CuH$_{4}$P$_{2}$O$_{6}$ (P2$_{1}$/c, monoclinic)
functional: r2SCAN
K$_{0}$: 29 GPa

Ti3Nb2Rh (Cmmm)
functional: r2SCAN
K$_{0}$: 158 GPa

VH$_{2}$ (vanadium dihydride) (I4/mmm, tetragonal)
functional: r2SCAN
K$_{0}$: 124 GPa

Ni$_{6}$Rh$_{2}$Zn (C2/m, monoclinic)
functional: r2SCAN
K$_{0}$: 212 GPa

TaTe$_{4}$ (tantalum tetratelluride) (P4/mcc, tetragonal)
functional: r2SCAN+rVV10
K$_{0}$: 43 GPa

Ba$_{3}$Ir$_{2}$Zn$_{7}$ (I4/mmm, tetragonal)
functional: r2SCAN
K$_{0}$: 49 GPa

MnSi (manganese silicide) (P2$_{1}$/c, monoclinic)
functional: r2SCAN
K$_{0}$: 184 GPa
experimental value: MnSi (P213): bulk modulus 167 GPa (X-ray diffraction in a diamond anvil cell)

TaNb$_{3}$ (Fm$\bar{3}$m, cubic)
functional: r2SCAN
K$_{0}$: 182 GPa

Ta$_{5}$Co$_{4}$P$_{4}$ (I4/m, tetragonal)
functional: r2SCAN
K$_{0}$: 248 GPa

HfGe (Fm$\bar{3}$m, cubic)
functional: r2SCAN
K$_{0}$: 122 GPa

VFeCoGe (F$\bar{4}$3m, cubic)
functional: r2SCAN
K$_{0}$: 216 GPa

Ni$_{4}$FeS$_{4}$ (I$\bar{4}$2m, tetragonal)
functional: r2SCAN
K$_{0}$: 94 GPa

C14 HoMg$_{2}$
functional: r2SCAN
K$_{0}$: 46 GPa

NbZnAl2 (P4/mmm)
functional: r2SCAN
K$_{0}$: 135 GPa

TaCu$_{4}$Zn$_{5}$ (P4/mmm, tetragonal)
functional: r2SCAN
K$_{0}$: 144 GPa

NbFe$_{3}$Al$_{2}$ (C2/m, monoclinic)
functional: r2SCAN
K$_{0}$: 123 GPa

SrMo$_{3}$(BO$_{3}$)$_{4}$ (P1, triclinic)
functional: r2SCAN+U
K$_{0}$: 161 GPa

V$_{5}$P$_{2}$N (Pbam, orthorhombic)
functional: r2SCAN
K$_{0}$: 235 GPa

Ti$_{2}$Pd$_{3}$Au$_{2}$ (C2/m, monoclinic)
functional: r2SCAN
K$_{0}$: 167 GPa

Zn-kapellasite (Cu$_{3}$Zn(OH)$_{6}$Cl$_{2}$)
functional: r2SCAN+rVV10
K$_{0}$: 53 GPa

Li$_{8}$TaNb$_{7}$O$_{24}$ (R3, rhombohedral)
functional: r2SCAN
K$_{0}$: 119 GPa

Pd$_{4}$InBi (C2/m, monoclinic)
functional: r2SCAN
K$_{0}$: 126 GPa

SrIrTeO6 (P-31c)
functional: r2SCAN
K$_{0}$: 105 GPa

YAg$_{4}$ (I4/m, tetragonal)
functional: r2SCAN
K$_{0}$: 90 GPa

BaAg$_{2}$GeSe$_{2}$S$_{2}$ (C2, monoclinic)
functional: r2SCAN+rVV10
K$_{0}$: 42 GPa

LaScAgZn (F$\bar{4}$3m, cubic)
functional: r2SCAN
K$_{0}$: 64 GPa

CuSe$_{3}$I (R$\bar{3}$m, rhombohedral)
functional: r2SCAN+rVV10
K$_{0}$: 26 GPa

MgZr$_{5}$P$_{6}$ (C2/m, monoclinic)
functional: r2SCAN
K$_{0}$: 128 GPa

C₁₃H₁₂AgN₃S₂ (P1̄)
functional: r2SCAN+rVV10
K$_{0}$: 14 GPa

Pt$_{3}$Cu$_{3}$Ga$_{2}$ (Pmmm, orthorhombic)
functional: r2SCAN
K$_{0}$: 195 GPa

chalcopyrite NaPN$_{2}$ (I$\bar{4}$2d, tetragonal)
functional: r2SCAN
K$_{0}$: 143 GPa

Cd$_{2}$ZnS$_{3}$ (Imm2, orthorhombic)
functional: r2SCAN
K$_{0}$: 66 GPa